Calculated properties

PET-OMAD-S (machine-learned potential) predicts that Cd2SnHg3Te6 (#8) (P = 6 GPa) has a volume of 25.1 Å³/atom.
PET-OMat-S (machine-learned potential) predicts that AuNiF6 (#147) has a transverse speed of sound in a polycrystal of 1.630 km/s and an elastic Debye temperature of 222.7 K.
TASK gives ZrNiAs (#63) (+1.6% biaxial strain parallel to (001)) a density of states within about 0.2 eV of the Fermi level of 0.737 states/eV per atom.
PET-MAD-S 1.6 (machine-learned potential) gives Pb5CdSe3S3 (#123) a formation energy of -0.67 eV/atom.
DFT-LDA predicts that AlB2-type yttrium disilicide has a volume of 18.2 Å³/atom. Measurements on YSi2 (P6/mmm) find a volume of 17.53 Å³/atom (diffraction).
r²SCAN predicts that UAgGa (#194) has a net magnetic moment of 1.07 μB/atom.
HSE06+D3(BJ) gives C18H4Br4N4S4 (#2) a calculated smallest direct gap of 2.068 eV.
GGA-PBEsol gives lanthanum fluorosulfide (#129) (-0.5% biaxial strain parallel to (001)) a volume of 18.4 Å³/atom. In the lab, unstrained LaSF (P4/nmm) shows a volume of 18.96 Å³/atom (diffraction).
mBEEF predicts that Pd6Se (#166) (lattice fixed to that of Pd6Te) has a density of states within about 0.2 eV of the Fermi level of 0.754 states/eV per atom.
PET-OMAD-S (machine-learned potential) gives Al2B2P3N (#156) a shear modulus (Hill average) of 76.77 GPa, a Young's modulus (Hill average) of 193.1 GPa, an elastic constant C11 of 216.9 GPa, an elastic constant C12 of 56.38 GPa, an elastic constant C13 of 95.50 GPa and an elastic constant C33 of 298.0 GPa.
r²SCAN predicts that Ti4NbW3Cu4 (#42) has a density of states within about 0.4 eV of the Fermi level of 0.634 states/eV per atom.
BEEF-vdW predicts that RhCu3Ag2 (#38) has a density of states within about 0.2 eV of the Fermi level of 0.350 states/eV per atom.
r²SCAN+rVV10 gives MnRuBr6 (#12) (-1.6% biaxial strain parallel to (010)) a longest distance from Br to its first shell of neighbours of 2.735 Å and a strain normal to the (010) plane of 1.032 %.
TM gives Mg2Pd5Ag3Au2 (#8) (P = 7.5 GPa) a density of states within about 0.4 eV of the Fermi level of 0.354 states/eV per atom.
SOGGA11 predicts that Ni2In-type MnNiSi has a density of states within about 0.2 eV of the Fermi level of 0.643 states/eV per atom, a spin polarisation near the Fermi level of -5.36 % and a largest spin moment on one atom of 2.456 μB.
GGA-PBEsol predicts that Gd2Co2B3C (#1) (P = 1.5 GPa) has a lattice constant a of 3.744 Å, a lattice constant b of 3.799 Å, a lattice constant c of 7.302 Å, a density of 7.726 g/cm³, a mean distance to the nearest neighbour of 1.924 Å and a shortest distance from Gd to its first shell of neighbours of 2.638 Å.
PET-MAD-S 1.6 (machine-learned potential) gives MgCd3Zn2S6 (#156) a volume of 23.0 Å³/atom.
PET-OMAD-S (machine-learned potential) gives Hg4Zn3Te7 (#160) (R3m ordered phase, 43% dissimilar pairs) an energy relative to the R3m order with 29% unlike pairs of -0.046 meV/atom.
rev-vdW-DF2 gives As4S3 (R-3m) (remark: doubtful: it relaxed to a cell whose proportions differ from the given one's by over 8%) a formation energy of -0.14 eV/atom.
HSE gives cadmium aluminate (#74) (+3% biaxial strain parallel to (001)) a calculated band gap of 3.54 eV.
DFT-LDA gives TiReS4 (#164) (P = 3 GPa) a density of states within about 0.4 eV of the Fermi level of 0.647 states/eV per atom, a spin polarisation near the Fermi level of 3.60 % and a largest spin moment on one atom of 0.191 μB.
r²SCAN gives RbSeO2F (P21/m) (+1.6% biaxial strain in the (001) plane, other dimensions held) an energy relative to the unstrained cell of 1.001 meV/atom and a mean in-plane stress, positive in tension of 0.794 GPa.
r²SCAN gives Pd4Ag2ZnGa (P4/mmm) (on the lattice of Pd4Ag2ZnHg) a mean distance to the nearest neighbour of 2.695 Å and a mean distance from the Ga site to its 12 nearest neighbours of 2.753 Å.
PBEsol+D3 gives Cu4InGaAl2S8 (#38) (-1% uniaxial strain parallel to [100]) a calculated smallest direct gap of 0.892 eV.